Computed values

According to HSE06, Sn3Ga [Pm-3m] has a calculated band gap of 0.0 eV. At the PBEsol level, rock salt titanium monocarbide [No. 225] shows a volume of 10 Å³ per atom. Experiment gives it a volume of 10.13 Å³/atom (diffraction). At the LDA level, C₁₂H₁₂As₂S₂ [No. 2] (pressure: 3 GPa) shows a calculated band gap of 1.3 eV. According to HSE06, W₂Ir₃Ru₃ [No. 164] has an E_f of -0.3 eV atom⁻¹. At the r2SCANh level, Pb₂SnZnS₄ [No. 6] (pressure: 2 GPa) shows a calculated band gap of 1.7 eV. At the HSE06 level, LuMgSn₂ [No. 129] shows a volume of 24 Å³ per atom. According to PET-OMAD-S (machine-learned potential), Lu3In3Se2S4 [P1] has a lowest optical-branch frequency at the BZ center (negative for an imaginary mode) of 18.33 cm⁻¹. At the WC level, Ti₆RhCu [No. 139] shows a density of states within about 0.2 eV of the Fermi energy of 0.992 states/eV per atom.